First-principles data

AlBiO4 (#152) | HSE06 hybrid DFT | calculated smallest direct gap: 2.985 eV
CdGa4P4Se (#160), -0.5% strain applied along the [0001] axis | r2SCAN meta-GGA | static permittivity: 11.5
solid hydrogen peroxide (HO) | MGGAC | calculated band gap: 6.03 eV
Y3Pt2NiGa3 (#189) | rev-vdW-DF2 (remark: doubtful) | density of states within about 0.2 eV of the Fermi level: 0.721 states/eV per atom
In4BiSb3 (#107), P = 0.5 GPa | HSE06 hybrid DFT | density of states within about 0.2 eV of the Fermi level: 0.216 states/eV per atom
cadmium metastannate (#11), -0.75% strain applied along the [010] axis | r2SCAN-L | calculated smallest direct gap: 0.999 eV; vs lab value: unstrained CdSnO3 (Pnma): band gap 3.0 eV (powder)
Ag2Zn (I4/mmm), +2.4% biaxial strain in the (100) plane | HSE12s | lowest optical phonon at the zone centre (negative if imaginary): 75.81 cm⁻¹
V3Al (#223) | vdW-DF-C09 (remark: doubtful) | volume: 13.6 Å³/atom
Ba4YLu3O10 (C2) | HSE06 hybrid DFT | volume: 18.0 Å³/atom
HfMoCN (#174) | DFT (PBEsol) (remark: without LO-TO splitting) | top optical phonon: 829 cm-1
ordered ZnSe0.6Te0.4 (#12) | PET-OMAD-S (machine-learned potential) (remark: without LO-TO splitting) | top optical phonon: 176 cm-1
Gd3ScO (#221), P = 4.5 GPa | HSE06 hybrid DFT (remark: not the ground state) | density of states within about 0.2 eV of the Fermi level: 0.586 states/eV per atom | spin polarisation near the Fermi level: 10.29 % | largest spin moment on one atom: 7.240 μB
Pb5SnTe6 (C2/m), +1.5% biaxial strain in the (100) plane | GFN1-xTB (tight binding) | volume: 29.4 Å³/atom
Zr2P2O (#12), ε_biax = -3% in the (100) plane, all other strains zero | PET-MAD-S 1.6 (machine-learned potential) (remark: without LO-TO splitting) | top optical phonon: 609 cm-1
V5S4 (#87) | DFT-LDA | density of states within about 0.2 eV of the Fermi level: 0.641 states/eV per atom
LaAlSeS (#6), (001) biaxial strain, ε = +1.6% | rSCAN | calculated band gap: 0.61 eV
ordered GaP0.6Sb0.4 (#160), +1.6% uniaxial deformation along [11-20], cell otherwise fixed | HISS | calculated smallest direct gap: 0.672 eV | energy relative to the unstrained cell: 3.074 meV/atom | uniaxial stress, positive in tension: 2.528 GPa
V3Ni2 (I4/mmm) | DFT (PBEsol) (remark: without LO-TO splitting) | top optical phonon: 315 cm-1
Ca2GaNbO6 (#87) | HSE06+BSE | binding energy of the lowest direct exciton: 0.933 eV | energy of the lowest bright exciton: 4.716 eV | refractive index at 589 nm with excitons: 2.205
Mg2Cd3SeTe4 (R3m), +0.8% biaxial strain in the (10-10) plane | r2SCAN meta-GGA (remark: without LO-TO splitting) | top optical phonon: 297 cm-1
CaYSeS (#160), sheared by +3.6% between the [0001] and [1-100] axes | MACE-MPA-0 (machine-learned potential) (remark: without LO-TO splitting) | top optical phonon: 261 cm-1
Sr2ZrPbO6 (#14) | DFT (PBEsol) | volume: 14.1 Å³/atom
Ba5Bi2OTe (#123) | HSE06 hybrid DFT | volume: 39.4 Å³/atom
ordered ZnS0.5Te0.5 (#160) | r2SCAN meta-GGA | volume: 23.9 Å³/atom
chalcopyrite zinc tin nitride, (001) biaxial strain, ε = -0.5% | PET-MAD-S 1.6 (machine-learned potential) (remark: without LO-TO splitting) | top optical phonon: 658 cm-1
Mo2SSe2Te (R3m), -2.4% biaxial strain in the (0001) plane | rVV10 (remark: without LO-TO splitting) | top optical phonon: 412 cm-1
V3Ru (Immm) | HSE06 hybrid DFT | density of states within about 0.2 eV of the Fermi level: 0.470 states/eV per atom | mean Fermi velocity: 5.357 10⁵ m/s
SrO3 (Aea2) | WC | energy of formation: -1.61 eV/atom
cesium hydrosulfide (#11) | SG4 | energy of formation: -0.75 eV/atom; vs lab value: CsHS (Pm-3m): formation enthalpy -263.2 kJ/mol, or -0.9093 eV/atom
GaAl2As2Bi (#119) | DFT (PBEsol) (remark: without LO-TO splitting) | top optical phonon: 353 cm-1
Ti2Sn3S7Se3 (P3m1), -0.75% uniaxial strain along [11-20] | r2SCAN+D3(BJ) (remark: doubtful; without LO-TO splitting) | top optical phonon: 374 cm-1
1T-palladium diselenide (#164), P = 20 GPa | BLYP | volume: 17.9 Å³/atom; vs lab value: PdSe2 (Pbca) at ambient pressure: volume 21.20 Å³/atom (diffraction)